We ran HSE on CaSn2O4 (Imma) and found that its theoretical bandgap energy is 2.37 eV.

When RhBiSe (P2<sub>1</sub>3) is calculated with HSE, the theoretical bandgap energy is 0.70 eV.

We ran r²SCAN on PdGdKO<sub>3</sub> (C2/m) and found that its theoretical bandgap energy is 1.57 eV.

When AgMg2GaS4 (Pmn21) is calculated with HSE, the theoretical bandgap energy is 3.46 eV.

We ran r²SCAN on WTi<sub>12</sub>Zr<sub>3</sub>Ba<sub>16</sub>O<sub>48</sub> (R3m) and found that its theoretical bandgap energy is 0.00 eV.

When MgAlBO4 (Pnma) is calculated with HSE, the theoretical bandgap energy is 8.26 eV.

When CaHfIr2 (P4/mmm) is calculated with r²SCAN, the theoretical bandgap energy is 0.00 eV.

We ran HSE06+D3 on OF2 (Pnma) and found that its theoretical bandgap energy is 6.21 eV.

When Sc<sub>4</sub>Se<sub>3</sub>S (Cmmm) is calculated with r²SCAN, the theoretical bandgap energy is 0.00 eV.

When NdB (R-3m) is calculated with r2SCAN+D4 (remark: 4f levels left out), the theoretical bandgap energy is 0.00 eV.

When SnMg<sub>2</sub>S<sub>4</sub> (Pnma) is calculated with HSE, the theoretical bandgap energy is 3.24 eV. In experiments on it, the band gap is 2.05 eV (orthorhombic, approximate).

We ran DD-RSH-CAM on Al<sub>2</sub>C<sub>3</sub>N<sub>6</sub> (R-3c) and found that its theoretical bandgap energy is 5.54 eV.

When LiGe<sub>3</sub>AsTe<sub>5</sub> (R3m) is calculated with optB86b-vdW, the theoretical bandgap energy is 0.58 eV.

When TaW4N6 (P63/mcm) is calculated with HSE, the theoretical bandgap energy is 0.00 eV.

We ran G0W0 with spin-orbit coupling on double perovskite MoZnSr<sub>2</sub>O<sub>6</sub> (I4/m) and found that its theoretical bandgap energy is 3.97 eV. Experiment gives it a band gap of 2.7 eV (powder, diffuse reflectance).

When PdP<sub>4</sub>F<sub>12</sub> (I-43m) is calculated with HSE, the theoretical bandgap energy is 5.99 eV.

When Fe3Al2Si3 (P-1) is calculated with r2SCANh, the theoretical bandgap energy is 0.97 eV. Experiment gives Fe3Al2Si3 (P-1) a band gap of 0.18 eV (polycrystal, Arrhenius plot of resistivity).

When Au<sub>2</sub>BaO<sub>4</sub> (I4<sub>1</sub>/a) is calculated with DD-RSH-CAM with spin-orbit coupling, the theoretical bandgap energy is 3.99 eV.

We ran r²SCAN on SnAu<sub>9</sub> (C2/m) and found that its theoretical bandgap energy is 0.00 eV.

When Cu<sub>2</sub>RhZr (I4/mmm) is calculated with r2SCAN+rVV10, the theoretical bandgap energy is 0.00 eV.

We ran HSE on GeTeS (P2<sub>1</sub>/c) and found that its theoretical bandgap energy is 1.87 eV.

When Sn<sub>6</sub>Fe<sub>6</sub>Tm (P6/mmm) is calculated with r²SCAN (remark: 4f levels left out), the theoretical bandgap energy is 0.00 eV.

When Bi<sub>8</sub>Ca<sub>12</sub>Ge<sub>11</sub>SiO<sub>48</sub> (I-4) is calculated with r2SCANh, the theoretical bandgap energy is 4.08 eV.

We ran HSE on Cd<sub>3</sub>O<sub>2</sub>S (Cc) and found that its theoretical bandgap energy is 1.15 eV.